First-principles data

## Mn2CoGe (space group P4/mmm), -3% biaxial strain in the (001) plane
HSE12 results
remark: doubtful: it relaxed to a cell whose proportions differ from the given one's by over 8%
calculated band gap: 0.0 eV

## Sn7SSe5Te (space group R3m)
GGA-PBEsol results
cell volume per atom: 27 Å³ per atom

## cinnabar-type HgTe
rev-vdW-DF2 results
cell volume per atom: 31 Å³ per atom
observed: HgTe (F-43m): volume 33.70 Å³/atom (diffraction)

## K2ZrF4Br2 (space group I4/mmm)
r²SCAN results
isotropic shear modulus μ (Hill approximation): 6.24 GPa
modulus of elasticity (Hill average): 16.90 GPa
Poisson's ratio (Hill): 0.353
longitudinal wave velocity of the polycrystalline aggregate: 2.988 km s⁻¹
transverse acoustic velocity vT in polycrystalline form: 1.424 km s⁻¹

## TaFeGa5 (space group P4/mmm, #123)
GGA-PBEsol results
reflectance at 589 nm: 52.99 %
index of refraction n for 589 nm light: 3.292
extinction coefficient at 589 nm: 3.097
index of refraction n for 193 nm light: 1.268
extinction coefficient at 193 nm: 3.104

## BaRhF6 (space group R-3m, #166)
HSE results
largest local magnetic moment (spin contribution): 0.752 μ_B

## L12 Fe3Ga
SCAN results
N(E) within ~0.2 eV of EF: 0.419 states/eV per atom
average electron speed at the Fermi level: 3.502 10⁵ m/s
spin polarization P close to the Fermi level: -51.73 %
largest local magnetic moment (spin contribution): 2.517 μ_B
observed: Fe3Ga (Fm-3m): ordered moment 2.5 μB (for Fe)

## CaYZn2Ga2 (space group P-3m1, #164), -1% equibiaxial strain in (0001)
r²SCAN results
unit-cell parameter a: 4.353 Å
c lattice constant: 7.520 Å
ρ_calc: 5.371 g/cm³
mean nearest-neighbour (NN) spacing: 2.721 Å
minimum first-shell distance around Y: 3.042 Å
distance from Y to its farthest first-shell neighbor: 3.049 Å